Calculated properties

At the r2SCAN level, Co6P (P4/mmm) shows a density of 8.20 g/cm³, a cohesive energy of 4.57 eV/atom and a states at Fermi level of 0.933 per eV per atom. At the r2SCAN level, Pd2AgCd (I4/mmm) shows a bulk modulus of 133 GPa. According to r2SCAN, BaAgTiRuO6 (Pmm2) has a formation energy of -2.0 eV per atom. At the HSE06 level, Ca3Al2N4 (C2/c) shows a calculated band gap of 3.8 eV. According to r2SCAN, UTa2NbC4 (R-3m) has a formation energy of -0.6 eV per atom. At the r2SCAN level, bismuth manganese trioxide (BiMnO3) (R3c) shows a largest atomic moment of 3.42 μB, a magnetisation of 0.76 T, a size of the spin polarisation at Fermi level of 100 % and a lead of parallel spins over the best other order of 42 meV per magnetic atom. In experiments on BiMnO3 (monoclinic perovskite, C2), the ordered moment is 3.2 μB (for Mn, 20 K, neutron powder diffraction). In experiments on BiMnO3 (phase not stated), the saturation moment per atom is 0.72 μB (bulk, low temperature, per perovskite unit cell). According to r2SCAN+rVV10, dirubidium peroxide (Rb2O2) (Immm) has a density of 3.92 g/cm³, an energy above competing phases of -105 meV/atom and a cohesive energy of 3.02 eV/atom. In the lab, Rb2O2 (Immm) shows a density of 3.65 g/cm³ (orthorhombic). At the r2SCAN level, RuP3 (P-1) shows a density of 5.19 g/cm³, an energy above competing phases of 169 meV/atom and a cohesive energy of 4.55 eV/atom. According to r2SCAN+rVV10, Ti3Br8 (C2) has a magnetic moment of 0.0 μB per atom. At the r2SCAN+rVV10 level, Au2AsS2 (C2/m) shows a density of 7.80 g/cm³, an energy above competing phases of -11 meV/atom and a cohesive energy of 3.48 eV/atom. According to r2SCAN, Hf3Ti3Sb2As (P-62m) has a formation energy of -0.7 eV per atom. At the r2SCAN level, TiTaNb (P4/nmm) shows a formation energy of 0.0 eV per atom. At the PBE level, RbVTe2 (P-3m1) shows a largest atomic moment of 2.09 μB, a magnetisation of 0.18 T, a size of the spin polarisation at Fermi level of 99 % and a lead of parallel spins over the best other order of 1 meV per magnetic atom. According to PBE, CsNbCl6 (P6322) has a magnetic moment of 0.0 μB per atom. According to r2SCAN+U, BeMnO3 (C2/m) has a bulk modulus of 200 GPa. At the r2SCAN level, YCd2 (I4/mmm) shows a largest atomic moment of 0.17 μB, a magnetisation of 0.04 T, a size of the spin polarisation at Fermi level of 31 % and a lead of parallel spins over the best other order of 1 meV per magnetic atom. According to PBE, PdZn (P213) has a volume of 15 Å³ per atom. Experiment gives PdZn (P4/mmm) a volume of 14.06 Å³/atom (diffraction). According to r2SCAN+D3, MgHAsO4 (P2/c) has a magnetic moment of 0.0 μB per atom. According to r2SCAN, Co9Ni7H4 (Cmmm) has a volume of 9 Å³ per atom. According to r2SCAN, Ba4Fe3TiO12 (Cm) has a largest atomic moment of 3.69 μB and a lead of parallel spins over the best other order of -58 meV per magnetic atom. According to r2SCAN+U, Li2CrCl4 (Cmce) has a calculated least direct gap of 1.71 eV. At the HSE06 level, CaZn2As2 (P-3m1) shows a magnetic moment of 0.0 μB per atom. According to PBE, Ta6SnSb (Pm-3) has a magnetic moment of 0.0 μB per atom. According to r2SCAN, Ra3Mo2O5N2 (I4/mmm) has a calculated least direct gap of 0.79 eV. According to r2SCAN+rVV10, KGdSnTe4 (P21) (remark: the magnetic order is undecided) has a largest atomic moment of 7.05 μB, a magnetisation of 0.00 T and a lead of parallel spins over the best other order of 0.0 meV per magnetic atom. According to r2SCAN+U, MnTiO2F2 (Pmmm) has a bulk modulus of 141 GPa. According to r2SCAN+rVV10, Li2SrSnTe4 (I-42m) has a volume of 32 Å³ per atom. At the TASK level, Li2SiS3 (Cmc21) shows a calculated excess of the least direct gap over the band gap in TASK of 0.13 eV. At the PBE level, α-Sr2VO4 (I4/mmm) shows a formation energy of -2.8 eV per atom. According to r2SCAN+rVV10, Ca4Ni3C18 (P-3m1) has a formation energy of -0.1 eV per atom. At the r2SCAN+rVV10 level, PbC6ClF (P1) shows a volume of 14 Å³ per atom. According to PBE, D022 VNi3 (I4/mmm) has a density of 8.39 g/cm³, an energy above competing phases of -48 meV/atom, a cohesive energy of 5.16 eV/atom and a states at Fermi level of 0.63 per eV per atom.